Calculated properties

- C15H22O3 (#1): r2SCAN + spin-orbit coupling band gap E_g including spin-orbit coupling (r2SCAN) 4.09 eV
- Cd1 F1 P1 Sr1 (#129): r2SCAN + spin-orbit coupling band gap E_g including spin-orbit coupling (r2SCAN) 1.70 eV
- lithium thallium strontium bromide (LiTlSr2Br6) (#146): r2SCAN + spin-orbit coupling band gap E_g including spin-orbit coupling (r2SCAN) 4.07 eV
- CaSn2O5 (Cmcm): r2SCAN + spin-orbit coupling band gap E_g including spin-orbit coupling (r2SCAN) 2.28 eV
- tetragonal yttrium niobate (#88): r2SCAN + spin-orbit coupling band gap E_g including spin-orbit coupling (r2SCAN) 4.36 eV; vs experimental value: YNbO4 (monoclinic fergusonite, C2/c): band gap = 4.56 eV (powder, 300 K, diffuse reflectance)
- O12 Sb4 Zr1 (#139): r2SCAN + spin-orbit coupling band gap E_g including spin-orbit coupling (r2SCAN) 2.01 eV
- Ge1 Li5 P3 (#14): r2SCAN + spin-orbit coupling band gap E_g including spin-orbit coupling (r2SCAN) 1.16 eV
- PbZr3O8 (I-42m): r2SCAN + spin-orbit coupling band gap E_g including spin-orbit coupling (r2SCAN) 2.69 eV